According to rVV10, ordered ZnBr<sub>1.75</sub>Cl<sub>0.25</sub> in Fmm2 has a mean atomic volume of 28 Å³/atom. According to r2SCAN-L, PdAg in Pmmn has a mean atomic volume of 16 Å³/atom. At the TM level, LaRuGeN in P4/nmm shows a mean atomic volume of 17 Å³/atom. According to MACE-MPA-0 (machine-learned potential), La<sub>2</sub>CuAl<sub>3</sub> in P3m1 has a mean atomic volume of 23 Å³/atom. At the PET-MAD-S 1.6 (machine-learned potential) level, InGaSSe<sub>2</sub> in Cc (-1.5% isotropic strain within the (010) plane) shows a mean atomic volume of 26 Å³/atom. According to DFT (r2SCAN), CdSiN2 in I-42d (at 2 GPa) has a mean atomic volume of 12 Å³/atom. According to hybrid DFT (HSE06), RbNbF<sub>3</sub> in Pm-3m (remark: doubtful: the cells may be in different spin or electronic states, so their differences needn't come from the stated change) has a mean atomic volume of 16 Å³/atom. In the lab, unstrained V (Im-3m) shows a volume of 13.85 Å³/atom (diffraction). According to BLYP, body-centered cubic V (-1.5% axial strain in the [111] direction) has a mean atomic volume of 14 Å³/atom. According to DFT-PBEsol, W2NiB2 in Immm has a mean atomic volume of 10 Å³/atom. At the PET-OMAD-S (machine-learned potential) level, HfPdAgIn in F-43m shows a mean atomic volume of 18 Å³/atom. At the DFT (r2SCAN) level, TaTiN<sub>2</sub> in Pmma shows a mean atomic volume of 10 Å³/atom. In experiments on BaTiO3 (P4mm), the volume is 12.86 Å³/atom (diffraction). According to MACE-MPA-0 (machine-learned potential), tetragonal BaTiO<sub>3</sub> has a mean atomic volume of 13 Å³/atom. In the lab, WN (P-6m2) shows a volume of 10.23 Å³/atom (diffraction). At the hybrid DFT (HSE06) level, delta-WN in P-6m2 shows a mean atomic volume of 10 Å³/atom. At the DFT (r2SCAN) level, AgPbBr3 in Pm shows a mean atomic volume of 37 Å³/atom. According to PET-OMat-S (machine-learned potential), Ti<sub>4</sub>W in R-3m has a mean atomic volume of 17 Å³/atom. According to hybrid DFT (HSE06), LuZnAsO in R-3m has a mean atomic volume of 17 Å³/atom. According to r2SCAN+rVV10, Ti<sub>2</sub>Au<sub>2</sub>Cu<sub>2</sub>InAl in P-4m2 has a mean atomic volume of 16 Å³/atom. Experiment gives K2Se (Fm-3m) a volume of 37.69 Å³/atom (diffraction). At the PBEsol+D3(BJ) level, antifluorite K<sub>2</sub>Se shows a mean atomic volume of 35 Å³/atom. According to DFT (r2SCAN), Mg2ZrTi3O10 in Cm has a mean atomic volume of 12 Å³/atom. According to DFT (r2SCAN), AgTaCl<sub>6</sub> in R-3 has a mean atomic volume of 25 Å³/atom. According to vdW-DF3-opt2, TiWCoPt in Pmmm has a mean atomic volume of 14 Å³/atom. At the r2SCAN+rVV10 level, AgAlSn in F-43m shows a mean atomic volume of 22 Å³/atom. According to r2SCAN+rVV10, Au<sub>3</sub>InAl<sub>2</sub> in P4/mmm has a mean atomic volume of 18 Å³/atom. When unstrained NaAlSe2 (C2/c) is measured, the volume is 24.88 Å³/atom (diffraction). According to DFT (r2SCAN), NaAlSe<sub>2</sub> in C2 (+2.4% axial strain in the [010] direction) has a mean atomic volume of 38 Å³/atom.